Zr3V3N4 [No. 155]; HSE06; lowest zone-center optical phonon frequency (negative if imaginary): 157.8 cm⁻¹
HfNb2C2 [C2/m]; PBEsol; mean atomic volume: 14 Å3/atom
Mg3Mn3Se4Te2 [No. 156]; mTASK (remark: not the ground state); net magnetic moment μ: 1.2 μB per atom
In2Te [No. 63]; r2SCAN; density of electronic states g(E) within roughly 0.2 eV on either side of the Fermi level: 0.352 states/eV per atom
MnP-type WP [Pnma], +1% uniaxial strain along [100]; r2SCAN; intrinsic resistivity at 300 K: 40 μΩ-cm [experimental value: unstrained WP (orthorhombic MnP-type (B31), Pnma): resistivity = 40 μΩ cm (single crystal, 295 K, four-probe resistivity)]
Mg2HfTiO6 [No. 146], +0.75% axial strain in the [0001] direction; PBEsol; computed band gap: 3.7 eV
Ni4SnSiO8 [F-43m], at 4 GPa; DD-r2SCANH; highest spin magnetic moment among all atomic sites: 1.709 μ_B
Co3AgC [Pm-3m]; LDA; net magnetic moment μ: 0.4 μB per atom
AlGe2Sb [No. 122], lattice fixed to that of GaGe2Sb; evGW0@PBEsol; computed minimum direct energy gap: 0.767 eV
Li3SO4F [No. 215]; PBEsol; direction-averaged optical dielectric constant: 2.470; n_avg (long-wavelength limit, mean over directions): 1.572; optical birefringence (extraordinary minus ordinary): 0.000
K2NiF4-type Ca2SiO4; SevenNet-l3i5 (machine-learned potential); mean atomic volume: 11 Å3/atom [experimental value: Ca2SiO4 (P21/c): volume = 14.02 Å³/atom (298 K, diffraction)]
CaAs2 [No. 11]; PBEsol; formation energy from the elements: -0.8 eV/atom
YAlO3 [P3m1], -1% biaxial strain in the (0001) plane; r2SCAN; strain component in the direction normal to (0001): 1.339 %
Ti4SiC2As [No. 187]; PBEsol; intrinsic resistivity at 300 K: 33 μΩ-cm
Ti2MoVN4 [No. 156]; PBEsol+DMFT; largest local d moment surviving at long times in the paramagnet: 0.513 μ_B; largest equal-time local magnetic moment of any d shell: 1.857 μ_B; ratio of the quasiparticle effective mass to the band mass: 1.321
Co8SiGe [P4/m]; HSE06; computed band gap: 0.0 eV
Cu2HgCl2Br2 [No. 5]; PBEsol; mean atomic volume: 25 Å3/atom
ZnSiO3 [Ibam]; PBEsol; direction-averaged optical dielectric constant: 2.724; n_avg (long-wavelength limit, mean over directions): 1.650 [experimental value: ZnSiO3 (amorphous): refractive index = 1.65 (at 589 nm)]
AgCoB [No. 129]; PET-OMat-S (machine-learned potential); elastic stiffness c44: 42.92 GPa; Poisson's ratio ν_H in the Hill approximation: 0.309; polycrystalline longitudinal sound velocity: 5.132 km/s; transverse wave speed c_T in a polycrystalline solid: 2.696 km/s; Debye characteristic temperature from elastic data: 397.8 K
SrCaMgGa [F-43m]; HSE06; bulk modulus B_0: 28 GPa
Cs2HgPo2 [No. 12]; LDA (VWN); conduction-band effective mass: 0.24 m_0
CsRbK2Cl4 [No. 10]; r2SCAN; static dielectric constant ε_0: 5
MgPSe2Br [No. 12]; PBEsol; conduction-band effective mass: 0.32 m_0
AgZnSbO4 [No. 82]; MACE-MPA-0 (machine-learned potential); elastic stiffness c44: 18.37 GPa; Poisson's ratio ν_H in the Hill approximation: 0.368; polycrystalline longitudinal sound velocity: 3.719 km/s; transverse wave speed c_T in a polycrystalline solid: 1.699 km/s; Debye characteristic temperature from elastic data: 219.3 K
Pt3C [No. 167]; MACE-MPA-0 (machine-learned potential); formation energy from the elements: 0.4 eV/atom
Ag2ZnAsS4 [No. 121]; SG4; mean atomic volume: 21 Å3/atom
ordered Mg0.75Hg0.25Se [No. 65]; SevenNet-0 (machine-learned potential); lowest zone-center optical phonon frequency (negative if imaginary): 35.13 cm⁻¹
Na2PbGeTeSe3 [No. 8]; PBEsol; polycrystalline longitudinal sound velocity: 2.564 km/s; transverse wave speed c_T in a polycrystalline solid: 1.084 km/s; Debye characteristic temperature from elastic data: 123.3 K
Hf3Au2 [No. 139]; r2SCAN+SOC; formation energy from the elements: -0.4 eV/atom
SrAsH [No. 160]; PBEsol; bulk modulus B_0: 37 GPa
CsNaMg2As2 [No. 99]; optB88-vdW; mean atomic volume: 29 Å3/atom
Ti2W [No. 139], under biaxial strain of +3% in the (001) plane; PBEsol; lowest zone-center optical phonon frequency (negative if imaginary): 165.8 cm⁻¹